We ran CAM-B3LYP on C2HgN2O2 (space group Cmce) (at 1.5 GPa) and found that its theoretical smallest direct gap is 7.999 eV. As measured, C2HgN2O2 (Cmce) at ambient pressure has an optical gap of 4.4 eV (optical measurement). We ran r2SCANh on C20H16Br2 (space group P-1) and found that its theoretical smallest direct gap is 4.257 eV. When C18H10Cl2O2S2 (space group P-1) (-0.75% uniaxial strain along [100]) is calculated with r2SCAN+D3(BJ), the theoretical smallest direct gap is 1.408 eV. Experiment gives unstrained C18H10Cl2O2S2 (P-1) an optical gap of 2.08 eV (295 K, optical spectroscopy). When copper(I) sulfate (Cu2SO4) (space group P2/c) is calculated with HSEsol, the theoretical smallest direct gap is 2.611 eV. We ran DD-RSH-CAM on α-krypton difluoride (space group I4/mmm) (at 0.5 GPa) and found that its theoretical smallest direct gap is 8.985 eV. When BaSrCa2Te8 (space group P422) is calculated with SCAN, the theoretical smallest direct gap is 1.279 eV. When Ti2N2O (space group P-3m1) is calculated with HSE06 hybrid DFT, the theoretical smallest direct gap is 1.938 eV and the hole effective mass (harmonic mean over directions) is 0.315 m₀. When ReNa3O4 (space group Imm2) is calculated with HSEsol, the theoretical smallest direct gap is 3.134 eV and the hole effective mass (harmonic mean over directions) is 1.917 m₀. When cadmium diarsenide (CdAs2) (space group I4_122) (-1% biaxial strain in the (110) plane) is calculated with sX-LDA, the theoretical smallest direct gap is 1.195 eV and the 50th-percentile optical transition energy is 3.358 eV. We ran HSE06 hybrid DFT on α-lead(II) oxide (space group P4/nmm) (-2% uniaxial strain along [110]) and found that its theoretical smallest direct gap is 3.207 eV. In the lab, unstrained PbO (P4/nmm) shows a smallest direct gap of 2.84 eV (300 K, optical absorption). We ran GGA-PBEsol on Be3Hg2Se3Te2 (space group Cm) and found that its theoretical smallest direct gap is 0.543 eV. When Sr2OTe (space group P4/nmm) is calculated with DD-r2SCANH, the theoretical smallest direct gap is 3.414 eV. When K2Ga2As3 (space group P21/c) (+2.25% uniaxial strain along [100]) is calculated with HSE06 hybrid DFT, the theoretical smallest direct gap is 1.730 eV, the hole effective mass (harmonic mean over directions) is 0.383 m₀, the strain energy Es is 2.735 meV per atom and the uniaxial normal stress (compression negative) is 1.460 GPa. We ran HSE03 on Tl2SCl4Br2 (space group I4/mmm) and found that its theoretical smallest direct gap is 2.676 eV. We ran HSE06 hybrid DFT on TiAlLaO5 (space group C2/c) (+3% biaxial strain in the (001) plane, other dimensions held) and found that its theoretical smallest direct gap is 5.412 eV, its hole effective mass (harmonic mean over directions) is 3.697 m₀, its strain energy Es is 20.14 meV per atom and its mean biaxial stress (tension positive) is 8.461 GPa. When copper germanium selenide (Cu2GeSe3) (space group Cmc2_1) (-0.5% biaxial strain in the (010) plane) is calculated with HSE06 hybrid DFT, the theoretical smallest direct gap is 0.968 eV, the strain energy Es is 0.388 meV per atom and the mean biaxial stress (tension positive) is -0.573 GPa. When unstrained Cu2GeSe3 (Imm2) is measured, the band gap is 0.8 eV (thermal gap).